r2SCAN predicts that roquesite (CuInS2) (at 3 GPa) (remark: without LO-TO splitting) has a highest phonon wavenumber at q = 0 (without LO–TO splitting) of 338 1/cm. Experimentally, CuInS2 (I-42d) at ambient pressure has a highest zone-centre phonon of 328 cm⁻¹ (infrared spectroscopy). PBEsol gives rhombohedral CsKLiSb (space group R3m) a Voigt–Reuss–Hill shear modulus of 5.06 GPa, a VRH-averaged elastic modulus E of 12.45 GPa, an elastic constant C11 of 27.25 GPa, an elastic constant C12 of 6.75 GPa and an elastic constant C13 of 4.39 GPa. HSE06 predicts that tetragonal rutile O2Sn (+1.5% (100) biaxial strain, out-of-plane dimension fixed) has a theoretical direct band gap of 2.417 eV. In experiments on O2Sn (P42/mnm), the band gap is 3.6 eV (n-type). r2SCAN gives Na2ZrF6 (space group P-31m) (remark: doubtful) an effective mass of electrons of 6.23 mₑ.